First-principles data

According to GGA-PBEsol, Ca2Mg2Au4AlGa (C222) (-1.5% biaxial strain in the (010) plane) has a volume per atom of 20.5 Å³ per atom.
At the PBEsol+SOC level, K2H2S (C2/c) shows a volume per atom of 19.9 Å³ per atom.
According to SevenNet-0 (machine-learned potential), Ta5Pt (C2/m) (biaxial ε∥ = +0.75%, (100) plane) has a volume per atom of 17.9 Å³ per atom.
According to MACE-MPA-0 (machine-learned potential), SrBiBS4 (C2/m) has a volume per atom of 24.0 Å³ per atom.
At the rVV10 level, AgAuS2 (C2/m) (+2% uniaxial deformation along [100]) shows a volume per atom of 21.6 Å³ per atom.
According to optPBE-vdW, Ca4SnPbTe6 (C2/m) has a volume per atom of 33.7 Å³ per atom.
At the r²SCAN level, PbCd2ZnSe4 (Pm) (biaxial ε∥ = +1.2%, (001) plane) shows a volume per atom of 28.9 Å³ per atom.
According to r²SCAN, Sc5GaN6 (Pmmm) has a volume per atom of 11.2 Å³ per atom.
At the r²SCAN level, Zr2TiCo6Sn3 (Immm) shows a volume per atom of 14.9 Å³ per atom.
At the BEEF-vdW level, RbLiBr2 (P4/nmm) shows a volume per atom of 32.6 Å³ per atom. When RbLiBr2 (Cmcm) is measured, the volume is 31.56 Å³/atom (diffraction).
At the GGA-PBEsol level, TiAu2 (I4/mmm) (biaxial ε∥ = +1.2%, (100) plane) shows a volume per atom of 16.5 Å³ per atom. When unstrained TiAu2 (I4/mmm) is measured, the volume is 16.74 Å³/atom (diffraction).
According to rVV10, As5P3 (P1) has a volume per atom of 23.1 Å³ per atom.
According to LDA, SrClBr (R-3m) (biaxial ε∥ = +1%, (11-20) plane) has a volume per atom of 29.0 Å³ per atom.
At the MACE-MPA-0 (machine-learned potential) level, SrPdRuGe2 (I-4m2) shows a volume per atom of 19.9 Å³ per atom.
At the r²SCAN level, LiThNS (R-3m) shows a volume per atom of 17.9 Å³ per atom.
According to GGA-PBEsol, GeSi2 (P-3m1) (at 0.5 GPa) has a volume per atom of 20.7 Å³ per atom.